{"compound": "MgLiP", "space_group": "P-62m", "system": "(10-10) surface, 22.7 Å film", "method": "GGA-PBE", "electron affinity [eV]": 3.44}
{"compound": "TaNbC2", "space_group": "R-3m", "system": "neutral H interstitial, 28-atom cell, from the pure elements", "method": "r²SCAN+SOC", "E_f [eV]": 1.81}
{"compound": "InGaS3", "space_group": "R3c", "method": "PBEsol+D3", "computed minimum direct energy gap [eV]": 0.371, "experiment": "InGaS3 (P61): band gap 2.73 eV (imaging spectroscopic ellipsometry)"}
{"compound": "SnGe2", "space_group": "P3m1", "system": "Mn substituting for Sn (site 2 of 2), 1 in 8", "method": "GGA-PBEsol", "energy of substitution [eV]": 1.57}
{"compound": "rhombohedral BiAlO3", "system": "neutral Al-site vacancy (V_Al), 40-atom cell", "method": "PBE+D3", "remark": "doubtful: the moment doesn't fit the electron count, so bands are partly filled on this k-mesh", "total spin magnetic moment of the cell [μB]": 0.519, "largest on-site spin moment [μB]": 0.028}
{"compound": "ordered MoS1.5Se0.5", "space_group": "P3m1", "system": "neutral Mo-site vacancy (V_Mo) (next to 6 S), 24-atom cell, from the pure elements", "method": "GGA-PBE", "remark": "doubtful: it includes the strain energy of another functional's geometry", "E_f [eV]": 6.57}
{"compound": "Na5InS4", "space_group": "P21/m", "method": "HSE06@PBE", "computed E_g [eV]": 3.00}
{"compound": "HfSiO4", "space_group": "Cmmm", "system": "(010) surface, 13.1 Å film", "method": "HSE06@PBE", "computed minimum direct energy gap [eV]": 3.584}
{"compound": "LaPd2Ge2", "space_group": "I4/mmm", "method": "r²SCAN", "computed E_g [eV]": 0.00, "experiment": "band gap 0 eV (a metal, no gap)"}
{"compound": "Ga6TeSe5", "system": "sheet", "method": "CHGNet 0.3.0 (machine-learned potential)", "remark": "doubtful: the cell and its end members may not have kept one structure", "enthalpy of mixing from the two-dimensional end members GaSe and GaTe of the same structure type [meV atom⁻¹]": 6.146}
{"compound": "SrSi2-type barium disilicide", "system": "Zn at the Si position (Zn_Si), 1 in 16", "method": "GGA-PBE", "energy of substitution [eV]": 0.05}
{"compound": "β-gallium selenide", "system": "Br at the Se position (Br_Se), under +2.4% of biaxial strain in the (0001) plane, 1 in 16", "method": "r²SCAN+D3(BJ)", "remark": "doubtful: it includes the strain energy of another functional's geometry", "energy of substitution [eV]": 1.03}
{"compound": "MoTaS4", "space_group": "P-6m2", "system": "neutral S-site vacancy (V_S) (next to 3 Ta), 24-atom cell", "method": "rev-vdW-DF2", "density of states within about 0.4 eV of the Fermi energy [states/eV per atom]": 0.247}
{"compound": "MgS2 (11-20) surface", "space_group": "R-3m", "system": "5.9 Å film", "method": "HSE", "computed E_g [eV]": 2.15}
{"compound": "In2AsBi", "space_group": "P4mm", "system": "sheet, 3 layers", "method": "r²SCAN+D3(BJ)", "average nearest-neighbour interatomic distance [angstrom]": 2.858, "vertical distance between the top and bottom atoms [angstrom]": 13.97, "mean interlayer d-spacing [angstrom]": 5.214}
{"compound": "In3AlGaN2As3 (010) surface", "space_group": "Cm", "system": "5.8 Å film", "method": "HSE03", "computed minimum direct energy gap [eV]": 1.028}